First-principles data

## BrCsINa [P4/nmm]
HSE06 results
calculated minimum vertical gap between the valence and conduction bands: 4.77 eV
ρ_calc: 3.47 g/cm^3
decomposition energy ΔE_d (compound minus competing phases): 35 meV/atom

## AgFeS2 [I-42d]
PBE results
net magnetic moment μ: 0.0 μB per atom

## GeHfO₄ [I4₁/amd]
PBE results
cell volume per atom: 12 Å³/atom
observed: GeHfO4 (I41/a): volume = 10.34 Å³/atom (diffraction)

## Mo3Si4N9 [P-6m2]
PBE results
cell volume per atom: 11 Å³/atom

## BrCsF₄Tl₄ [R3̄m]
r2SCAN+rVV10 results
ρ_calc: 7.55 g/cm^3
decomposition energy ΔE_d (compound minus competing phases): 73 meV/atom
cohesive energy: 3.37 eV/atom

## TlCrICl2 [P4mm]
r2SCAN results
net magnetic moment μ: 0.8 μB per atom

## O₂V₃ [P4/nmm]
r2SCAN results
unsigned degree of spin polarisation at E_F: 0.0 %

## CsInSe₆Sn₂ [P1]
r2SCAN+rVV10 results
ρ_calc: 4.99 g/cm^3
decomposition energy ΔE_d (compound minus competing phases): -3 meV/atom
cohesive energy: 3.39 eV/atom
observed: CsInSe6Sn2 (trigonal): density = 5.02 g/cm³ (calculated from X-ray cell)

## double perovskite FeIrO₆Sr₂ [C2/m]
r2SCAN results
ρ_calc: 7.09 g/cm^3
decomposition energy ΔE_d (compound minus competing phases): -17 meV/atom
cohesive energy: 5.33 eV/atom
Fermi-level density of states: 0.20 per eV per atom

## ClIMo₂S₂ [Imm2]
HSE06+D3 results
net magnetic moment μ: 0.0 μB per atom

## BLiSi [F4̄3m], without spin polarization
r2SCAN results
cell volume per atom: 11 Å³/atom

## F₁₂Fe₂Li₃Pd [Cmm2]
r2SCAN+U results
degree of spin polarisation of a current flowing in the best direction: 0.0 %
largest altermagnetic splitting between spin-up and spin-down bands: 0.00 eV
mean altermagnetic band splitting: 0.000 eV